Computed values

- Ni9Cd3CN2 (P-3m1): HSEsol computed band-gap energy 0.00 eV
- rhombohedral Hg₂Zn₂STe₃ (R3m): B1WC computed band-gap energy 0.39 eV
- tetragonal U₃Si₂Ge₂ (I4/mmm): HISS computed band-gap energy 0.00 eV
- monoclinic PdNiSn₂ (P2₁/m), external pressure of 6 GPa: DFT-HSE06 computed band-gap energy 0.00 eV
- monoclinic C₁₈H₁₂N₂O₂ (C2), external pressure of 4 GPa: HSE06+D3(BJ) computed band-gap energy 3.51 eV
- La3Mn2N3P2 (I4/mmm): HISS computed band-gap energy 0.00 eV
- half-Heusler YNiBi, +1% isotropic strain within the (001) plane: TASK computed band-gap energy 0.36 eV
- tetragonal Rh₃Ni₃Ru₂Al₈ (P4/mmm), ordering with P4/mmm symmetry, 67% of pairs unlike: DFT-r2SCAN computed band-gap energy 0.00 eV
- orthorhombic MgGa₂SiAs₄ (Ama2): evGW0@r2SCAN computed band-gap energy 0.98 eV
- HfSn2GeO8 (Cmmm): DFT-HSE06 computed band-gap energy 3.66 eV
- pyrite-type TiO2 (Pa-3): evGW@r2SCAN computed band-gap energy 2.98 eV; vs observed: TiO2 (anatase, I41/amd): band gap = 3.2 eV
- triclinic C₁₀H₁₆N₂O₂ (P1̄), external pressure of 1 GPa: HISS computed band-gap energy 4.46 eV
- K2NaYCl6 (R-3), +1.5% biaxial strain in the (0001) plane: DFT-HSE06 computed band-gap energy 6.61 eV
- VIrGe (P-42m): r2SCAN+D3(BJ) computed band-gap energy 0.00 eV
- tetragonal ZnLuAlSe₄ (I4̄), external pressure of 2 GPa: DFT-r2SCAN computed band-gap energy 2.34 eV
- monoclinic KrF₃ (P2₁/c), external pressure of 1.5 GPa: HSE06+D3(BJ) computed band-gap energy 4.85 eV
- orthorhombic PbMgSn₂Te₄ (Cmmm): DFT-PBEsol computed band-gap energy 0.00 eV
- Y3Ru2In (P4/mmm): v2-sregTM computed band-gap energy 0.00 eV
- tetragonal MgRhCo₂C (P4/mmm), +1.5% isotropic strain within the (001) plane: DFT (LDA) computed band-gap energy 0.00 eV
- orthorhombic Mg₃TeSe₂ (Immm), -1% isotropic strain within the (010) plane: GLLB-SC computed band-gap energy 2.34 eV
- CaSe (Pm-3m): WC computed band-gap energy 0.65 eV; vs observed: CaSe (NaCl type, Fm-3m): band gap = 3.85 eV (single crystal, 2 K, indirect, X conduction band to Gamma valence band)
- tetragonal ZnCdTe₂ (P4̄m2), -1.5% [110] uniaxial strain: DFT-r2SCAN computed band-gap energy 1.33 eV
- monoclinic Hg₃STe₂ (C2), ordering with C2 symmetry, 48% of pairs unlike: DFT-HSE06 computed band-gap energy 1.83 eV
- tetragonal Hf₃ZrFe₄ (P4/mmm): MS-PBEl computed band-gap energy 0.00 eV